Computed values

With PBE0@PBE, we obtain for Pb2BiNbO6 (space group Pmm2) a calculated lowest direct band-gap energy E_dir of 3.238 eV. Calculations on Al2GaYN4 (space group Pm) with HSEsol yield a calculated lowest direct band-gap energy E_dir of 3.861 eV. With DFT (LDA), we obtain for ZrTiO4 (space group I-4m2) a calculated lowest direct band-gap energy E_dir of 2.514 eV. Experimentally, ZrTiO4 (alloy, Pbcn) has a band gap of 3.65 eV (diffuse reflectance at room temperature). Calculations on 1T-HfSe2 (space group P-3m1) (ε_biax = +3% in the (0001) plane) with HSE06@PBE yield a calculated lowest direct band-gap energy E_dir of 2.098 eV. When unstrained HfSe2 (1T, P-3m1) is measured, the smallest direct gap is 2.02 eV (reflectivity). With DFT-HSE06, we obtain for Sc3LuLa4O12 (space group P-1) (uniaxial strain ∥ [001]: +1%) a calculated lowest direct band-gap energy E_dir of 5.871 eV. With DFT-HSE06, we obtain for ordered Cd0.5Zn0.5S (space group P3m1) (ε_biax = +1.2% in the (0001) plane) a calculated lowest direct band-gap energy E_dir of 2.442 eV. Calculations on double perovskite TaAlSr2O6 (space group Fm-3m) with GLLB-SC yield a calculated lowest direct band-gap energy E_dir of 6.133 eV. Calculations on 2H-ZnSe with DFT-PBE yield a calculated lowest direct band-gap energy E_dir of 1.184 eV. Measurements on it find a band gap of 2.83 eV (wurtzite, 300 K). Calculations on AlGaBN3 (space group P3m1) (pressure: 3 GPa) with HSE06@PBE yield a calculated lowest direct band-gap energy E_dir of 4.689 eV. Calculations on ordered InP0.5As0.5 (space group P-4m2) (uniaxial strain ∥ [001]: -1%) with DFT-PBEsol (remark: doubtful: the gap is so narrow that the bands may be crossed or inverted) yield a calculated lowest direct band-gap energy E_dir of 0.043 eV. With DFT (LDA), we obtain for zinc blende CdTe (space group F-43m) (ε_biax = -0.5% in the (110) plane) a calculated lowest direct band-gap energy E_dir of 0.486 eV. In the lab, unstrained CdTe (β, F-43m) shows a band gap of 1.44 eV (300 K). With DFT-HSE06, we obtain for an isolated sheet of ordered Hf0.5Zr0.5Se2 (εxx = +3%, other strain components zero, x ∥ shortest lattice vector) a calculated lowest direct band-gap energy E_dir of 1.244 eV. With DFT-r2SCAN, we obtain for Hf2SnO6 (space group P-3m1) a calculated lowest direct band-gap energy E_dir of 3.659 eV. Calculations on laurionite (HPbOCl) (sheared by +4.5% between the [001] and [010] axes) with HSE06@PBE yield a calculated lowest direct band-gap energy E_dir of 4.473 eV. Calculations on SnPtS4 (space group Imma) with DFT-PBE yield a calculated lowest direct band-gap energy E_dir of 1.076 eV. With HSEsol, we obtain for SnSrS3 (space group Pnma) (uniaxial strain ∥ [100]: +4.5%) (remark: doubtful: the step to a band edge, which was taken from another method's bands, may not hold here) a calculated lowest direct band-gap energy E_dir of 1.873 eV. Calculations on ordered Ga0.75Al0.25Sb0.5As0.5 (space group Pmm2) (ε_biax = +3% in the (100) plane) with r2SCAN+rVV10 (remark: doubtful: the gap is so narrow that the bands may be crossed or inverted) yield a calculated lowest direct band-gap energy E_dir of 0.075 eV. Calculations on chalcopyrite MgSiN2 (space group I-42d) with HSE06@PBE yield a calculated lowest direct band-gap energy E_dir of 4.976 eV. When MgSiN2 (Pna21) is measured, the smallest direct gap is 6.35 eV (film, optical transmittance). With DFT-r2SCAN, we obtain for Pb2InNbO6 (space group Amm2) a calculated lowest direct band-gap energy E_dir of 3.375 eV. Calculations on Sn2OF2 (space group C2/m) (-2.25% uniaxial strain along [001]) with HSE06@PBE yield a calculated lowest direct band-gap energy E_dir of 3.333 eV. With HSE06@PBE, we obtain for SnO2 (space group I-4) a calculated lowest direct band-gap energy E_dir of 3.885 eV. In the lab, SnO2 (rutile, P42/mnm) shows a band gap of 3.6 eV (direct, low temperature). Calculations on AsCuS2 (space group P3m1) with GW (G0W0@PBE) yield a calculated lowest direct band-gap energy E_dir of 0.968 eV. Calculations on ordered W0.5Mo0.5O3 (space group P4/n) with HSE06@PBE yield a calculated lowest direct band-gap energy E_dir of 2.506 eV. Calculations on ordered HfGe0.5Si0.5O4 (space group I-4) (ε_biax = +0.8% in the (001) plane) with HSE06@PBE yield a calculated lowest direct band-gap energy E_dir of 6.579 eV.